DFT results

Formula, Space group, System, Theory, E_form [eV/atom], measured
Ba2BiRhN2, Cmmm, no spin, r2SCAN+rVV10, -0.60, -
VWCN, Pmm2, -, r2SCAN, -0.66, -
Mn4Pd5Sn4, P-4m2, -, r2SCAN, -0.42, -
ThCo2Ge2, I4/mmm, no spin, r2SCAN, -0.50, -
heazlewoodite-type nickel subselenide, -, -, r2SCAN, -0.29, "formation enthalpy = -179.5 kJ/mol, or -0.3721 eV/atom (298.15 K, direct reaction calorimetry)"
EuSi2 (europium disilicide), P-3m1, -, r2SCAN, -0.53, -
K4Ti3O8, R-3m, -, r2SCAN, -2.76, -
Ba3MoO6, R-3, -, HSE06, -2.57, -
Sr2CoO4, I4/mmm, -, PBEsol, -2.15, -
Tl2CuRhBr6, I4/m, no spin, r2SCAN+rVV10, -0.66, -
WSI, F-43m, -, r2SCAN+rVV10, -0.52, -
MnFeAs, Pnma, -, r2SCAN, -0.22, -
SrB4O7 (strontium tetraborate), Pmn21, -, r2SCAN, -2.82, "formation enthalpy = -3332.6 kJ/mol (orthorhombic, 298 K)"
Li5NdCu2, Cmcm, -, r2SCAN, -0.04, -
Ta2SiTe2, R3m, -, r2SCAN, -0.31, -
Li2SrThO4, Pmc21, -, r2SCAN, -2.99, -
Gd2Si2O7 (gadolinium disilicate), C2/m, -, PBE, -3.17, -
LiGaSi2O6, Ibam, -, r2SCAN, -2.71, -
LiMnO2 (lithium manganese dioxide), Cmc21, -, r2SCAN+U+rVV10, -2.12, "LiMnO2 (Pmmn): formation enthalpy = -839.4 kJ/mol, or -2.175 eV/atom (powder, 300 K)"
Pd2PbSn3, Fmm2, -, PBEsol, -0.34, -
YInO3, P63/mmc, -, PBE, -2.54, -
K2S2O7 (potassium pyrosulphate), C2/c, -, r2SCAN+rVV10, -1.86, formation enthalpy = -1986.6 kJ/mol (298 K)
CdI2-type manganese(IV) oxide, -, -, r2SCAN+rVV10, -1.98, "MnO2 (phase not stated): formation enthalpy = -520.3 kJ/mol, or -1.798 eV/atom (298 K)"
Sr3NiRhO6, R-3c, -, r2SCAN+U, -2.25, -
Y2Fe3Co, P63/mmc, -, PBE, -0.10, -
RbTi3O5N, C2/m, -, r2SCAN+rVV10, -2.91, -
K4MgBeSi4O12, I-4, -, r2SCAN, -2.75, -
Y2Sc3O7, C2/m, -, PBE, -3.43, -
Mg2FeO4, C2/m, -, r2SCAN+U, -2.30, -
CsLu3O5, C2/m, -, r2SCANh, -3.34, -
ThPdGa, P-62m, -, r2SCAN, -0.85, -
NpWB4, Pbam, -, r2SCAN, -0.54, -